DFT results

MACE-MPA-0 (machine-learned potential) run on CaCdOS (P6₃mc), at the lattice parameters of CaZnOS finished: C44 = 17.02 GPa, Poisson's ratio (Voigt–Reuss–Hill average) = 0.403, longitudinal wave velocity of the polycrystalline aggregate = 5.432 km s⁻¹, transverse elastic wave velocity in the polycrystal = 2.194 km s⁻¹, Debye characteristic temperature from elastic data = 283.9 K
r2SCAN run on Cs₂TlBr₃ (Immm) finished: average volume per atom = 44.7 Å³/atom
r2SCAN run on Rb₂K₂AuBr₂Cl (P2/m), (001) biaxial strain, ε = +1.2% finished: calculated minimum direct band gap = 3.578 eV
mTASK run on MgCd₅S₅Se (P3m1) finished: hole effective mass (harmonic mean over directions) = 0.557 mₑ
PBEsol run on In4Al3P4As3 (R3m), at 0.5 GPa finished: average volume per atom = 24.1 Å³/atom
vdW-DF-cx run on La4RhLi3 (Pmm2), on the lattice of La4RhCu3 finished: density of electronic states g(E) within roughly 0.2 eV on either side of the Fermi level = 0.985 states/eV per atom
r2SCAN run on LaCu₂Ga (P6₃/mmc) finished: formation energy per atom = -0.36 eV/atom
LDA run on LiScRhSb (F4̄3m) finished: hole effective mass (harmonic mean over directions) = 0.371 mₑ
r2SCAN run on TaRhCoPt (Pmmm) finished: formation energy per atom = -0.55 eV/atom
LDA run on InTe (Pm3̄m) finished: average volume per atom = 26.6 Å³/atom; vs experimental value: InTe (Fm-3m): volume 29.22 Å³/atom (diffraction)
r2SCAN+D3(BJ) run on YLuCl₂Br₄ (C2), ε_biax = +1.5% in the (001) plane, all other strains zero finished: strain energy per atom = 1.572 meV atom⁻¹, half-trace of the in-plane stress tensor (compression negative) = 0.612 GPa
PBEsol run on ScPd₆Sn₂ (P6̄2m) finished: average volume per atom = 16.4 Å³/atom
PET-OMat-S (machine-learned potential) run on ScTiPd₆ (P4/mmm), (001) biaxial strain, ε = -1% finished: average volume per atom = 15.4 Å³/atom
PBEsol run on Hf₅Ru₄Co (P4/mmm) finished: formation energy per atom = -0.68 eV/atom
PBEsol run on AgCu₃ (Pmmn), at the lattice parameters of AgAl₃ finished: density of electronic states g(E) within roughly 0.2 eV on either side of the Fermi level = 0.360 states/eV per atom
r2SCAN run on alpha-Zn₃P₂ (P4₂/nmc), pressure: 15 GPa finished: average volume per atom = 15.8 Å³/atom; vs experimental value: Zn3P2 (P42/nmc) at ambient pressure: volume 18.59 Å³/atom (diffraction)